{"compound": "strontium copper oxide (Sr2Cu3O5)", "space_group": "No. 71", "system": "under biaxial strain of -1.5% in the (001) plane", "method": "r²SCAN", "density of states within about 0.2 eV of the Fermi level [states/eV per atom]": 0.360, "mean in-plane stress, positive in tension [GPa]": -3.451}
{"compound": "SnCdSSe", "space_group": "P2/m", "system": "-1.6% biaxial strain in the (001) plane", "method": "r²SCAN", "remark": "doubtful", "extinction coefficient at 589 nm": 2.372}
{"compound": "GeSSe3Sn", "space_group": "No. 11", "method": "HSE12", "calculated band gap [eV]": 1.15}
{"compound": "C2H6N10O2", "space_group": "No. 2", "method": "rVV10", "remark": "doubtful", "mean electron mass [electron masses]": 4.29}
{"compound": "rubidium aluminum bismuth hydride (RbAlBiH)", "space_group": "No. 160", "method": "GGA-PBEsol", "remark": "without LO-TO splitting", "top optical phonon [cm⁻¹]": 1531}
{"compound": "Sn2WMoTe8", "space_group": "P3m1", "method": "vdW-DF", "density of states within about 0.4 eV of the Fermi level [states/eV per atom]": 0.381}
{"compound": "zirconium ruthenium silicide (ZrRuSi)", "space_group": "No. 62", "method": "r²SCAN", "volume [Å³ per atom]": 16.1, "experimental value": "ZrRuSi (P-62m): volume = 15.78 Å³/atom (diffraction)"}
{"compound": "BiFO", "space_group": "No. 166", "system": "at 3 GPa", "method": "HSE", "change in volume [%]": -3.640}